[HSE06] orthorhombic InAlAsSb (Pmm2): theoretical band gap = 0.9 eV
[TM] rhombohedral YSc2AlN4 (R3m) (remark: doubtful: the gap is so narrow that the bands may be inverted): me* = 0.26 m_e
[MN15-L] tetragonal SnGe3 (P-4m2): DOS within ~0.2 eV of EF = 0.017 states/eV per atom
[r2SCAN] rhombohedral LiSc2TaO6 (R3), (0001) biaxial strain, ε = +0.75%: theoretical band gap = 4.7 eV
[HSEsol] monoclinic AgSbS (C2/m), external pressure of 3 GPa: volume = 22 Å³ per atom
[MN15-L] B2AlP2As (I-4m2): me* = 0.38 m_e
[r2SCAN] cubic TaRhPb (F-43m): me* = 0.29 m_e
[PBEsol] tetragonal Nb4Co3Ir (I4/mmm): longitudinal acoustic velocity (polycrystalline average) = 5.549 km s⁻¹, shear sound speed (polycrystalline) = 2.573 km s⁻¹, elastic Debye temperature θD = 356.4 K
[PBEsol] monoclinic In3GaSeS3 (Pm), (001) biaxial strain, ε = -3% (remark: doubtful: it relaxed to a cell whose proportions differ from the given one's by over 8%): volume = 22 Å³ per atom
[HSE06] In2AlGaPAs3 (Cm): density = 4.857 g cm⁻³, nearest-neighbor distance averaged over all atoms = 2.468 angstrom, unit-cell edge length a = 8.229 angstrom, unit-cell parameter b = 8.254 angstrom, cell length c = 7.159 angstrom, conventional unit cell angle β = 125.1 °
[r2SCAN] trigonal LaZrPd2Sb2 (P-3m1): volume = 23 Å³ per atom
[PBEsol] tetragonal Zn2PBr (I-42d), ε_[001] = -1%, uniaxial: volume = 23 Å³ per atom
[PBEsol] monoclinic Si2SnGe (Cc) (remark: without LO-TO splitting): highest-frequency Γ mode without LO–TO splitting = 480 cm^-1
[r²SCAN+SOC] orthorhombic ZrTa2C (Cmmm), (001) biaxial strain, ε = -1%: DOS within ~0.2 eV of EF = 0.515 states/eV per atom, mean carrier speed at the Fermi energy = 3.875 10⁵ m/s, strain energy Es = 4.636 meV atom⁻¹, mean in-plane stress (negative in compression) = -4.623 GPa
[HSE06] trigonal ScInWO6 (P-31c): theoretical Eg^dir = 4.277 eV
[PET-MAD-S 1.6 (machine-learned potential)] 9R-BaRuO3 (R-3m), ε_[0001] = -0.8%, uniaxial (remark: without LO-TO splitting): highest-frequency Γ mode without LO–TO splitting = 626 cm^-1 [measured: unstrained BaRuO3 (9-layer polytype, R-3m): highest zone-centre phonon = 625 cm⁻¹ (single crystal, 300 K, Raman scattering)]
[PET-OMat-S (machine-learned potential)] tetragonal Sc8Si5C (I-4): volume = 19 Å³ per atom
[LDA] orthorhombic CuAlSTe (I212121): me* = 0.19 m_e
[PET-OMat-S (machine-learned potential)] orthorhombic W2Cr3Mo (Amm2): volume = 14 Å³ per atom
[SevenNet-l3i5 (machine-learned potential)] Hf2Ru (P4/mmm): volume = 19 Å³ per atom
[r2SCAN] Rh3Pd (I4/mmm): electrical resistivity at 300 K = 10 μΩ·cm
[PBEsol] SnCoGe (F-43m): bulk modulus = 121 GPa
[LDA] rutile SnO2 (P42/mnm), (110) biaxial strain, ε = +2.4%: theoretical band gap = 0.5 eV [measured: unstrained SnO2 (rutile, P42/mnm): band gap = 3.8 eV (powder, UV-vis-NIR diffuse reflectance)]
[r2SCAN] orthorhombic KLiCu2Br4 (I222), +1% axial strain along [010] at fixed cross-section: frequency of the lowest Γ-point optical mode (negative values denote imaginary frequencies) = 35.28 cm^-1